Formula; Space group; System; Method; Remark; Result; lab value
Pb7C; No. 38; -; r²SCAN+SOC; -; DOS near E_F (about ±0.2 eV) 0.418 states/eV per atom; -
paraelectric LiNbO3; No. 167; -; DFT (PBE); doubtful: it includes the strain energy of another functional's geometry; E_f -2.56 eV per atom; LiNbO3 (hexagonal, R3c): formation enthalpy -1365.2 kJ/mol (298 K)
RhCo4; No. 166; [0001] axis strained uniaxially by +1%; DFT (PBEsol); -; total magnetic moment per atom 1.43 Bohr magnetons per atom; -
α-Ge3N4; -; [0001] axis strained uniaxially by +2.4%; DFT (PBEsol); -; average volume per atom 12.6 Å3/atom; -
TiP; No. 194; -; DFT (PBEsol); -; E_f -1.29 eV per atom; formation enthalpy -282.8 kJ/mol (298 K, relative to red phosphorus)
chalcopyrite CuGaS2; -; -; PBE+D3(BJ); -; calculated E_g 0.85 eV; band gap 2.43 eV (chalcopyrite, direct)
manganite (HMnO2); -; 16 GPa; DFT (PBEsol); -; total magnetic moment per atom 0.00 Bohr magnetons per atom; -
ScLuTi2O6; No. 164; biaxially strained by +2.4% in the (10-10) plane; vdW-DF-C09; -; calculated E_g 0.00 eV; -
Sr2HfSnO6; No. 123; -; DFT (PBEsol); -; average volume per atom 13.6 Å3/atom; -
NiCl2; -; free-standing 2D crystal; r²SCAN+rVV10; -; electron affinity 4.92 eV; -
GdLuBr6; -; sheet; DFT (r2SCAN); -; total magnetic moment per atom 0.88 Bohr magnetons per atom; -
SiGe2N4; No. 11; 8 GPa; HSE06@PBE; -; calculated minimum direct band gap 4.902 eV; -
AlBN2; No. 160; -; PBE0@PBE; -; calculated minimum direct band gap 6.021 eV; -
ScGe2SbSe5; No. 156; [1-100] axis strained uniaxially by +1.5%; rev-vdW-DF2; -; average volume per atom 24.3 Å3/atom; -
SnPb3Te4; Pm-3m; -; GFN1-xTB (tight binding); -; incompressibility 101 GPa; -
Ga2SeS; P-6m2; at 1 GPa; PBE+D3(BJ); -; "a-axis length 3.658 Å; c-axis length 15.40 Å; calculated density 4.659 g/cm^3; average nearest-neighbor distance ⟨d_NN⟩ 2.397 Å; minimum first-shell coordination distance d_min of Se 2.441 Å; first-shell Se bond distance (max.) 2.441 Å"; -
WC-type VN; -; -; r²SCAN+rVV10; -; average volume per atom 8.5 Å3/atom; VN (Fm-3m): volume 8.79 Å³/atom (diffraction)
WMo3Te8; No. 25; [100] axis strained uniaxially by -1%; rev-vdW-DF2; -; "a-axis length 3.499 Å; length of lattice vector b 14.10 Å; c-axis length 6.137 Å; calculated density 8.184 g/cm^3; average nearest-neighbor distance ⟨d_NN⟩ 2.728 Å; minimum first-shell coordination distance d_min of Te 2.726 Å"; -
Mn; No. 229; -; DFT (PBE); "not the ground state; doubtful"; "Hill shear modulus 57.60 GPa; isotropic Young's modulus in the Voigt–Reuss–Hill (VRH) scheme 160.5 GPa; elastic stiffness coefficient c11 265.6 GPa"; "Mn (I-43m): shear modulus 79.43 GPa; Mn (α, I-43m): Young's modulus 198 GPa"
MnFeNi6; No. 123; biaxially strained by -1.2% in the (001) plane; DFT (PBEsol); -; "a-axis length 3.457 Å; c-axis length 7.097 Å; calculated density 9.065 g/cm^3; average nearest-neighbor distance ⟨d_NN⟩ 2.444 Å; minimum first-shell coordination distance d_min of Mn 2.444 Å; first-shell Mn bond distance (max.) 2.496 Å"; -
Ti2Ru4PtAl3; R3m; -; DFT-LDA; -; DOS near E_F (about ±0.2 eV) 0.341 states/eV per atom; -
ZB InAs; -; -; DFT (PBEsol); without LO-TO splitting; maximum zone-center phonon frequency (no LO-TO splitting) 215 cm⁻¹; highest zone-centre phonon 218.7 cm⁻¹ (zinc blende, 300 K, micro-Raman backscattering)
HgZnBr4; -; free-standing 2D crystal; MS2; -; electron affinity 4.64 eV; -
AlAs; No. 216; same cell size and shape as AlP; GW (G0W0@PBE); -; calculated E_g 1.98 eV; unstrained AlAs (F-43m): band gap 2.16 eV (298 K)